HfSiO4 in P-4m2, on the lattice of HfTiO4 / PBE (remark: without LO-TO splitting) / maximum zone-center phonon frequency (no LO-TO splitting): 691 1/cm; vs expt.: unstrained HfSiO4 (I41/amd): highest zone-centre phonon = 1018 cm⁻¹ (Raman spectroscopy)
wurtzite GaN in P6$_{3}$mc / PBE / length of lattice vector a: 3.218 Å / lattice parameter c: 5.242 Å / D$_{calc}$: 5.916 g/cm^3 / ⟨d$_{NN}$⟩: 1.967 Å / min. NN distance for Ga: 1.967 Å; vs expt.: a = 3.19, c = 5.19 Å (hexagonal), density = 6.1 g/cm³ (wurtzite, 300 K)
trigonal WMoN$_{2}$ in P3m1 / PET-MAD-S 1.6 (machine-learned potential) / min. optical phonon freq. at Γ (imag. as negative): 78.50 1/cm
trigonal Zr$_{3}$CN$_{2}$ in P$\bar{3}$m1, under uniaxial strain of +2.25% in the [1$\bar{1}$00] direction / PBEsol / V/N: 12 A^3/atom
trigonal Cd$_{8}$SSe$_{4}$Te$_{3}$ in P3m1 / PBEsol+D3(BJ) (remark: doubtful: it includes the strain energy of another functional's geometry) / formation energy per atom: -0.4 eV per atom
orthorhombic SiGe in Imm2, biaxially strained by +1% in the (010) plane, cell otherwise fixed / PBEsol / calculated smallest valence-to-conduction band gap at the same k-point: 0.329 eV
CuPt-ordered GaAlAs2 in R3m / GFN1-xTB (tight binding) / min. optical phonon freq. at Γ (imag. as negative): 43.94 1/cm
YGa3 in Pm-3m, at 10 GPa / PBEsol / V/N: 17 A^3/atom
rhombohedral Al$_{8}$P$_{7}$As in R3 / PBE / formation energy per atom: -0.5 eV per atom
rhombohedral NaAsSSe in R3m / PET-OMAD-S+D3(BJ) (machine-learned potential) / formation energy per atom: -0.6 eV per atom
cubic CsW$_{2}$N$_{6}$ in Fd$\bar{3}$m, P = 7.5 GPa / MACE-MPA-0 (machine-learned potential) / V/N: 15 A^3/atom
RhCuAl2 in P4mm, +1% biaxial strain in the (001) plane / PBE / average DOS within approximately ±0.2 eV of the Fermi level: 0.451 states/eV per atom / ⟨v$_{F}$⟩: 4.794 10⁵ m/s / strain energy E$_{s}$: 1.431 meV atom⁻¹
rhombohedral Pb$_{3}$CdSSe$_{3}$ in R3m / mBJ / calculated smallest valence-to-conduction band gap at the same k-point: 1.107 eV
tetragonal RbNaO in P4/nmm / HSE06 / calculated smallest valence-to-conduction band gap at the same k-point: 2.130 eV
orthorhombic AlPS$_{4}$ in I222 / PBE+D3(BJ) / min. optical phonon freq. at Γ (imag. as negative): 79.40 1/cm / average high-frequency dielectric constant: 4.435 / polarization-averaged long-wavelength refractive index: 2.106
trigonal Hg$_{3}$Zn$_{5}$Se$_{8}$ in P3m1 / Stillinger-Weber (force field) / min. optical phonon freq. at Γ (imag. as negative): 19.87 1/cm
Co5Ge2Si3 in P4/mmm / PBEsol / V/N: 11 A^3/atom
WC-type CrC in P$\bar{6}$m2 / PBEsol / Debye temperature (elastic): 1039 K
BaTi2O5 in C2, -3.6% biaxial strain in the (100) plane, other dimensions held / r2SCAN / calculated band gap: 2.4 eV; vs expt.: BaTi2O5 (C2): optical gap = 3.4 eV (roughly, at an unstated temperature, from the optical absorption edge, on a single crystal)
tetragonal Mg$_{2}$Mn$_{2}$N in P4/mmm / PBE / V/N: 14 A^3/atom
tetragonal Pt$_{5}$InSi in P4/mmm / PET-OMat-S (machine-learned potential) / formation energy per atom: -0.5 eV per atom
orthorhombic Zn$_{4}$SeTe$_{3}$ in Pmm2, lattice parameters set to Mn$_{4}$SeTe$_{3}$ values / LDA / calculated band gap: 1.0 eV
YF, sheet / r2SCAN / average DOS within approximately ±0.2 eV of the Fermi level: 1.577 states/eV per atom
MoFeP2 in P-3m1 / LDA / average DOS within approximately ±0.2 eV of the Fermi level: 0.567 states/eV per atom / ⟨v$_{F}$⟩: 3.328 10⁵ m/s
rhombohedral MgZn$_{4}$S$_{5}$ in R3m, under uniaxial strain of -1.2% in the [11$\bar{2}$0] direction / r2SCAN / strain energy E$_{s}$: 0.850 meV atom⁻¹ / uniaxial stress (tension positive): -1.091 GPa
tetragonal Ti$_{2}$CuAl in P4/mmm / MACE-MPA-0 (machine-learned potential) / single-crystal elastic constant C44: 100.6 GPa / Poisson's ratio (Hill): 0.308 / polycrystalline longitudinal elastic wave velocity v$_{l}$: 6.031 km/s / shear sound speed (polycrystalline): 3.174 km/s / Debye temperature (elastic): 427.2 K
tetragonal MoWCr$_{2}$N$_{2}$ in P4mm / PET-OMat-S (machine-learned potential) / min. optical phonon freq. at Γ (imag. as negative): 120.3 1/cm
wurtzite SiC, +2% isotropic strain within the (0001) plane / GFN1-xTB (tight binding) / strain energy E$_{s}$: 13.33 meV atom⁻¹ / mean biaxial stress (tension positive): 9.142 GPa
monoclinic PdNi$_{3}$Si$_{4}$ in Pm, +2.25% isotropic strain within the (100) plane / PET-OMat-S (machine-learned potential) / V/N: 13 A^3/atom
trigonal InAlP$_{2}$ in P3m1 / PBEsol / V/N: 23 A^3/atom
cubic Sn$_{3}$N$_{4}$ in I$\bar{4}$3d / rev-vdW-DF2 / V/N: 15 A^3/atom
cubic Sr$_{2}$MgWO$_{6}$ / PBE / calculated smallest valence-to-conduction band gap at the same k-point: 2.975 eV; vs expt.: Sr2MgWO6 (I4/m): optical gap = 3.6 eV (at room temperature, from the onset of optical absorption)